Compound & Space group & System & Theory & Result & measured \\
\hline
1T-stannic sulfide & - & sheet, 4 monolayers & PET-OMat-S+D3(BJ) (machine-learned potential) & cleavage energy 0.33 J/m² & - \\
ordered Mo0.5W0.5N(11-20) & P-6m2 & 5.7-Å-thick slab & rev-vdW-DF2 & calculated band gap 0.00 eV & - \\
ordered Hf0.25Zr0.25Ti0.5O2 & Imm2 & - & PBE & highest zone-centre vibration of the computed cell 772.9 cm⁻¹ & - \\
Mg2PCl & P-6m2 & - & MACE-MPA-0 (machine-learned potential) & formation energy -0.98 eV per atom & - \\
ordered Al0.75Ga0.25N & P6_3mc & - & PBEsol & energy of mixing from GaN and AlN in the P63mc structure 3.173 meV/atom & - \\
BaCl2 & P-62m & - & PBEsol & lattice constant a 7.978 Å; lattice constant c 4.582 Å; density 4.107 g/cm³; mean distance to the nearest neighbour 3.108 Å; shortest distance between two atoms 3.014 Å & a = 8.113, c = 4.675 Å (hexagonal); BaCl2 (Pnma): density 3.9 g/cm³ (298 K) \\
rock salt magnesium selenide & - & - & PBEsol & calculated band gap 1.78 eV & MgSe (zinc blende, F-43m): band gap 4.05 eV (300 K) \\
Bi2O2Se (bismuth oxyselenide) & I4/mmm & - & PET-OMAD-S (machine-learned potential) & volume 18.2 Å³ per atom & volume 18.49 Å³/atom (diffraction) \\